{"compound": "Co7Ge6Hf4", "space_group": "Im-3m", "system": "nickel substitutional on germanium (Ni_Ge), 1/12 substitution", "method": "GGA-PBEsol", "density of states N(E) averaged over approximately EF ± 0.4 eV [states/eV per atom]": 0.503}
{"compound": "MoO6Si2", "space_group": "C2/c", "system": "(001)-oriented surface, 4.9 Å thick film", "method": "r²SCAN", "ionisation energy [eV]": 4.68}
{"compound": "F6MnRa2", "space_group": "P-3m1", "system": "neutral missing radium atom (v_Ra), supercell size: 27 atoms", "method": "r²SCAN", "mean radial displacement of the defect's first coordination shell (positive outward) [Å]": 0.173, "largest atomic shift in the host crystal [Å]": 0.227}
{"compound": "H16Mg7Ti", "space_group": "Fm-3m", "system": "neutral missing magnesium atom (v_Mg) (site 1 of 2), supercell size: 24 atoms", "method": "GGA-PBEsol", "remark": "doubtful", "electron spin polarization in an energy window around EF [%]": 32.49}
{"compound": "Zr3TaN", "space_group": "Pm-3m", "method": "HSEsol", "mean atomic volume [Å³ per atom]": 17.6}
{"compound": "MgCd2Se3", "space_group": "Cm", "system": "neutral Cd interstitial, 24-atom cell, from the pure elements", "method": "PET-OMat-S (machine-learned potential)", "formation energy E_f [eV]": 2.22}
{"compound": "Mg2FeH6", "space_group": "Fm-3m", "system": "neutral Fe vacancy, 36-atom cell", "method": "mBJ", "net spin magnetization integrated over the cell [Bohr magnetons]": 2, "largest on-site spin moment [Bohr magnetons]": 0.166}
{"compound": "Mn3Ni5Pt2", "space_group": "Pmmm", "system": "(110)-oriented surface, 6.3 Å thick film", "method": "HSE", "density of states N(E) averaged over approximately EF ± 0.2 eV [states/eV per atom]": 0.267, "electron spin polarization in an energy window around EF [%]": -3.98, "largest on-site spin moment [Bohr magnetons]": 4.248}
{"compound": "Cl2FrK", "space_group": "R-3m", "system": "neutral lithium at an interstitial site (Li_i), 28-atom supercell, elemental reference states", "method": "SCAN", "remark": "doubtful: it includes the strain energy of another functional's geometry", "formation energy E_f [eV]": 1.47}
{"compound": "AsCaMn2N", "space_group": "Cmcm", "system": "neutral calcium interstitial (Ca_i), 30-atom supercell, elemental reference states", "method": "GGA-PBEsol", "formation energy E_f [eV]": 5.01}
{"compound": "La2CoPtGe4", "space_group": "Amm2", "system": "(010) surface, 4.3 Å film", "method": "GGA-PBEsol", "workfunction [eV]": 3.40}
{"compound": "O2Ta", "space_group": "I41/a", "system": "vanadium substitutional on tantalum, 1/8 substitution", "method": "r2SCAN+rVV10", "remark": "doubtful: the moment doesn't fit the electron count, so bands are partly filled on this k-mesh", "theoretical width of the largest electronic gap close to EF [eV]": 2.163, "theoretical energy of the lowest unoccupied state relative to the highest occupied state [eV]": 0.000, "experiment": "O2Ta (P42/mnm): band gap 0.3 eV (film, spectroscopic ellipsometry)"}
{"compound": "AlF4Na", "space_group": "P21/m", "system": "zinc substitutional on aluminum (Zn_Al), 1/4 substitution", "method": "SCAN0", "theoretical width of the largest electronic gap close to EF [eV]": 7.598, "net spin magnetization integrated over the cell [Bohr magnetons]": 1, "largest on-site spin moment [Bohr magnetons]": 0.292}
{"compound": "gersdorffite (AsNiS)", "space_group": "P213", "method": "PBEsol+DMFT", "largest screened d-shell local moment in the paramagnetic phase [Bohr magnetons]": 0.135, "largest instantaneous d-electron local moment [Bohr magnetons]": 1.055}
{"compound": "Ta5W2", "space_group": "R-3m", "system": "(0001)-oriented surface, 6.5 Å thick film", "method": "BEEF-vdW", "workfunction [eV]": 3.87}
{"compound": "HgLaRh4", "space_group": "F-43m", "method": "PBEsol+DMFT", "largest screened d-shell local moment in the paramagnetic phase [Bohr magnetons]": 0.171, "largest instantaneous d-electron local moment [Bohr magnetons]": 1.254, "quasiparticle mass enhancement": 1.252}
{"compound": "CoMoSi", "space_group": "Pnma", "method": "r2SCAN+rVV10", "density of states N(E) averaged over approximately EF ± 0.4 eV [states/eV per atom]": 0.769}
{"compound": "SrZn2", "space_group": "P6/mmm", "system": "Ag substituting for Zn, 1 in 24", "method": "HSE", "ΔE_sub [eV]": -0.12}
{"compound": "In3Mg12Pd", "space_group": "P4/mmm", "system": "neutral missing magnesium atom (v_Mg) (site 2 of 5), supercell size: 32 atoms", "method": "rMS-RPBEl", "density of states N(E) averaged over approximately EF ± 0.4 eV [states/eV per atom]": 0.414}
{"compound": "I6KMnSb", "space_group": "P312", "system": "(11-20)-oriented surface, 15.1 Å thick film", "method": "GGA-PBEsol", "remark": "doubtful: the result may have an error that comes from the set-up or the analysis", "largest on-site spin moment [Bohr magnetons]": 4.444}
{"compound": "In4P3As", "space_group": "R3m", "method": "r²SCAN", "formation enthalpy [eV atom⁻¹]": -0.38}
{"compound": "ScCuGe", "space_group": "P31m", "method": "rMS-RPBEl", "density of states N(E) averaged over approximately EF ± 0.4 eV [states/eV per atom]": 0.209}
{"compound": "Bi3Mn2", "space_group": "R-3c", "method": "MACE-MPA-0 (machine-learned potential)", "incompressibility [GPa]": 51}
{"compound": "Ge3O4", "space_group": "Pbam", "system": "(010)-oriented surface, 16.7 Å thick film", "method": "HSE", "theoretical lowest direct bandgap [eV]": 2.600}